DFT results

According to OFR2, CoAu$_5$Ga$_2$Bi$_2$ [P3m1] (remark: doubtful: it includes the strain energy of another functional's geometry) has a heat of formation of 0.1 eV atom⁻¹.
At the MACE-MPA-0 (machine-learned potential) level, USb2 [P4/nmm] (remark: not the ground state) shows a mean atomic volume of 27 Å³ per atom. Experiment gives USb2 (P4/nmm) a volume of 26.59 Å³/atom (diffraction).
According to HSE06, ordered MgS$_{0.25}$Se$_{0.75}$ [Amm2] (+3.6% biaxial strain in the (001) plane) has a mean atomic volume of 26 Å³ per atom.
At the HSE06+D3 level, InSe [C2/m] (-1.5% biaxial strain in the (100) plane) (remark: doubtful: the k-points may have missed a band edge, or a crossing of bands) shows a calculated minimum direct band gap of 2.159 eV. Measurements on unstrained InSe (rhombohedral, R3m) find a smallest direct gap of 1.35 eV.
According to RPA@r²SCAN, Ta$_2$Al$_3$ [C2/m] has a heat of formation of -0.3 eV atom⁻¹. Measurements on Ta2Al3 (phase not stated) find a formation enthalpy of -94.6 kJ/mol (298 K, Knudsen effusion mass spectrometry).
At the SCAN level, NaGeBiTe$_3$ [P3m1] (-1% uniaxial strain along [0001]) shows a direction-averaged hole mass m$_h$ (harmonic mean) of 0.450 m0.
According to r2SCAN, Fe$_6$GaTl [P4/mmm] (-0.75% biaxial strain in the (001) plane) has a mean atomic volume of 13 Å³ per atom.
According to OFR2, CrPt$_6$Ga [P4/mmm] has a DOS near E$_F$ (about ±0.2 eV) of 1.068 states/eV per atom, a spin polarization near the Fermi level of 43.56 % and a largest atomic spin magnetic moment of 2.808 Bohr magnetons.
At the PBEsol level, Y$_2$O [P$\bar{3}$m1] (on the lattice of Sc2O) shows an elastic constant C$_{13}$ of 145.4 GPa, an elastic constant C$_{33}$ of 251.8 GPa, an elastic constant C$_{44}$ of 11.84 GPa and a Poisson's ratio (Hill) of 0.410.
According to PBEsol, CoPdInSb [Pmn2$_1$] has a mass density of 9.473 g cm⁻³, a mean nearest-neighbour distance of 2.553 Å, an a of 3.526 Å, a cell parameter along the b axis of 6.307 Å, a c of 6.335 Å and an avg. NN distance at the Pd site (10 neighbors) of 2.839 Å.
According to AM05, BiSbSTe$_2$ [Imm2] has a DOS near E$_F$ (about ±0.2 eV) of 0.646 states/eV per atom.
According to r2SCAN, In$_2$Al$_4$As$_5$Bi [P3m1] (-2.25% biaxial strain in the (0001) plane) has a mean atomic volume of 25 Å³ per atom.
According to OFR2, YRu2GeP [I4mm] has a calculated VBM–CBM gap of 0.0 eV.
At the HSE06 level, Lu$_2$OS$_2$ [P2$_1$/c] shows a calculated VBM–CBM gap of 3.8 eV.
According to PET-OMat-S (machine-learned potential), Rb$_3$TaSeTe$_3$ [Cm] (Cm order with 53% unlike pairs) (remark: doubtful: a label or description may not fit the structure that was computed) has an energy per atom referenced to the R3m atomic arrangement of -2.576 meV/atom.
According to SCAN+rVV10, MnTe$_2$ [R$\bar{3}$m] has a DOS near E$_F$ (about ±0.2 eV) of 0.389 states/eV per atom, a spin polarization near the Fermi level of 68.11 % and a largest atomic spin magnetic moment of 3.732 Bohr magnetons. In the lab, MnTe2 (Pa-3) shows an ordered moment of 4.28 μB (for Mn, at 4 K).
At the PBEsol+DMFT level, VCr2AlB4 [Pmmm] shows a long-time d-shell moment in the paramagnet (maximum over sites) of 0.225 Bohr magnetons, a largest instantaneous d-shell magnetic moment of 1.886 Bohr magnetons and a quasi-particle mass in units of the bare band mass of 1.267.
At the r2SCAN level, TiTa$_3$CN$_3$ [P3m1] shows a mean atomic volume of 11 Å³ per atom.
According to LDA, ZrRuOsAl [F$\bar{4}$3m] has a DOS near E$_F$ (about ±0.2 eV) of 0.799 states/eV per atom and a mean Fermi velocity ⟨v$_F$⟩ of 3.933 10⁵ m/s.
According to PBEsol, K$_2$MnGeF$_6$ [R$\bar{3}$] (remark: doubtful: two programs disagree under PBEsol) has an electron band mass of 1.81 m0.
According to GLLB-SC, H$_3$GaNF$_3$ [Aem2] (+0.75% biaxial strain in the (010) plane) has a calculated minimum direct band gap of 9.074 eV.
According to SevenNet-l3i5 (machine-learned potential), Cr$_2$TiTa$_2$C$_5$ [R3m] has a B$_0$ of 264 GPa.
According to HISS, MnSnSe4 [P2/m] (spins up-up-down-down) has a largest atomic spin magnetic moment of 3.887 Bohr magnetons.
At the PBEsol level, Cd$_3$AlGa$_2$Bi$_3$Te$_3$ [Cm] (Cm order with 67% unlike pairs) shows a mean atomic volume of 33 Å³ per atom.